Computed values

1. InGa2Sb3 (space group Cmc21): PBEsol volume 30.4 Å³/atom
2. Ti3CoIr2Al6 (space group Cmmm), pressure: 20 GPa: r2SCAN density of states within about 0.4 eV of the Fermi level 0.542 states/eV per atom
3. ordered RuSi0.5Ge1.5 (space group P3m1): TPSS formation energy 0.14 eV/atom
4. clinosafflorite (CoAs2), uniaxial strain ∥ [010]: +1%: PET-OMat-S (machine-learned potential) volume 15.8 Å³/atom; vs experiment: unstrained CoAs2 (P21/c): volume 15.42 Å³/atom (diffraction)
5. Ti2Rh2Co3Ni (space group Fmmm), uniaxial strain ∥ [001]: +2.4%: r2SCAN lattice constant a 7.155 Å, lattice constant b 7.271 Å, lattice constant c 7.540 Å, density 9.095 g/cm³, mean distance to the nearest neighbour 2.550 Å, shortest distance from Co to its first shell of neighbours 2.550 Å
6. Ti2IrB2 (space group P4/mbm): PBEsol lowest optical phonon at the zone centre (negative if imaginary) 131.6 cm⁻¹
7. Hg3Mg2Zn2Se7 (space group P1): r2SCAN volume 26.5 Å³/atom
8. In3Al2N4As (space group R3m), -3% biaxial strain in the (10-10) plane: HSE06 volume 15.1 Å³/atom
9. ZnAl4Si (space group I41/amd): mBEEF computed band gap 0.00 eV
10. CeAg2Ga (space group Fm-3m): r2SCAN elastic Debye temperature 111.9 K
11. Sb2S2Se (space group R-3m): PET-MAD-S 1.6+D3(BJ) (machine-learned potential) lowest optical phonon at the zone centre (negative if imaginary) 56.89 cm⁻¹
12. AuAg3 (space group P-6m2): PBEsol resistivity times mean free path, ρλ (in the basal plane) 7.904 10⁻¹⁶ Ω m², resistivity times mean free path, ρλ (along c) 10.66 10⁻¹⁶ Ω m²
13. ordered Mg0.25Cd0.5Zn0.25S (space group Pm): r2SCAN volume 23.1 Å³/atom
14. BaGa2Si2 (space group P-3m1): PBEsol volume 23.2 Å³/atom
15. TlInTe2 (space group I-4m2): r2SCAN computed smallest direct gap 1.034 eV
16. ordered AlP0.5As0.5 (space group R-3m): PET-OMat-S (machine-learned potential) lowest optical phonon at the zone centre (negative if imaginary) 72.45 cm⁻¹